Computed values

At the DFT-r2SCAN level, monoclinic Au₃Sn₆BiSb₂ (C2/m, #12) (under uniaxial strain of -1.5% in the [001] direction) shows a lowest zone-centre optic mode frequency (negative when imaginary) of 41.31 1/cm.
At the DFT-HSE06 level, 8H-silicon carbide (under uniaxial strain of +3% in the [0001] direction) shows a calculated band-gap energy of 2.6 eV. In experiments on unstrained SiC (8H, P63mc), the band gap is 2.86 eV (indirect, exciton gap).
According to LAK, tetragonal SrTa₂Si₂C (P4/mmm, #123) has a D(E) averaged from about 0.2 eV below to about 0.2 eV above EF of 0.324 states/eV per atom.
At the DD-r2SCANH level, BaSr2CaSe4 (P2/m) (on the lattice of BaSr2CaTe4) shows a calculated band-gap energy of 3.8 eV.
At the PET-OMat-S (machine-learned potential) level, Al5P3As2 (I-4m2) shows a bulk modulus B of 76 GPa.
According to HISS, orthorhombic Ba₃Y (Cmmm, #65) has a D(E) averaged from about 0.2 eV below to about 0.2 eV above EF of 1.017 states/eV per atom and a mean carrier speed at the Fermi energy of 2.438 10⁵ m/s.
According to PET-OMat-S+D3(BJ) (machine-learned potential), monoclinic In₂Sb₂Te₃SSe₂ (Pm, #6) has an atomic volume of 30 A^3/atom.
According to DFT-PBEsol, MgAs2O6 (C2/m) (remark: doubtful: two programs disagree under PBEsol) has a static relative permittivity of 19.
According to r2SCAN+SOC, rhombohedral Rb₄KH₅ (R3̄m, #166) (remark: doubtful) has an electron effective mass m* of 0.50 m₀.
According to DFT-PBEsol, monoclinic PdAg₄Sn (C2/m, #12) has a D(E) averaged from about 0.2 eV below to about 0.2 eV above EF of 0.320 states/eV per atom, a shear modulus (VRH average) of 30.09 GPa, a polycrystalline Young's modulus (Hill) of 83.33 GPa, a νH of 0.385, a polycrystalline longitudinal sound velocity of 3.887 km/s and a transverse acoustic velocity vT in polycrystalline form of 1.682 km/s.
At the PET-MAD-S 1.6 (machine-learned potential) level, trigonal V₂Ta (P3̄m1, #164) shows an atomic volume of 15 A^3/atom. Measurements on V2Ta (Fd-3m) find a volume of 15.29 Å³/atom (diffraction).
At the DFT-PBEsol level, rhombohedral Mg₂Co₃Ga (R3̄m, #166) (ε_biax = +2% in the (0001) plane, all other strains zero) (remark: without LO-TO splitting) shows a highest-frequency Γ mode without LO–TO splitting of 321 1/cm.
At the DFT-r2SCAN level, hexagonal NaCdAs (P6̄m2, #187) shows a D(E) averaged from about 0.2 eV below to about 0.2 eV above EF of 0.068 states/eV per atom.
According to r2SCAN+D3(BJ), TiMoS4 (R3m) (-1.6% uniaxial strain along [1-100]) has a D(E) averaged from about 0.2 eV below to about 0.2 eV above EF of 0.249 states/eV per atom, a strain energy Es of 2.538 meV per atom and a uniaxial tensile stress (negative in compression) of -2.836 GPa.
At the mBEEF level, tetragonal BeCdO₂ (I4̄2d, #122) (3 GPa) shows a calculated band-gap energy of 2.0 eV.
According to DFT-r2SCAN, trigonal TlZnRhI₆ (P312, #149) (constrained to the TlCdRhI₆ lattice) has a lowest zone-centre optic mode frequency (negative when imaginary) of 21.86 1/cm.
At the DFT (LDA) level, orthorhombic CrGa (Cmcm, #63) (remark: doubtful: it includes the strain energy of another functional's geometry) shows an enthalpy of formation of 0.2 eV per atom.
At the DFT-r2SCAN level, monoclinic BaPdO₃ (C2/m, #12) shows a theoretical density of 6.487 g/cm3, an average distance from each atom to its closest neighbor of 2.158 angstrom, an a-axis lattice constant of 10.01 angstrom, a cell parameter along the b axis of 5.701 angstrom, a c lattice constant of 5.317 angstrom and a lattice angle β of the conventional cell of 100.2 °.
At the DFT-PBEsol level, CsHF (C2/m) shows an atomic volume of 23 A^3/atom.
According to DFT-PBEsol, hexagonal Ni₃InSn₂ (P6/mmm, #191) ((0001) in-plane biaxial strain of +1.5%) has an atomic volume of 17 A^3/atom.
At the PBEsol+D3 level, tetragonal AgInGa₄S₄Se₄ (P4̄2m, #111) (remark: doubtful: it includes the strain energy of another functional's geometry) shows an energy of mixing ΔE_mix (reference states: AgIn₅S₄Se₄ and AgGa₅S₄Se₄, both in space group P4̄2m) of 3.550 meV per atom.
According to PBE0, monoclinic GaAl₃Sb₃As (Pm, #6) has a calculated band-gap energy of 1.5 eV.
According to HSE03, orthorhombic YPd (Cmcm, #63) (under uniaxial strain of +2.4% in the [010] direction) (remark: without LO-TO splitting) has a highest-frequency Γ mode without LO–TO splitting of 157 1/cm.
According to DFT (LDA), cubic Mg₇ZnSn₄ (P4̄3m, #215) has an enthalpy of formation of -0.2 eV per atom.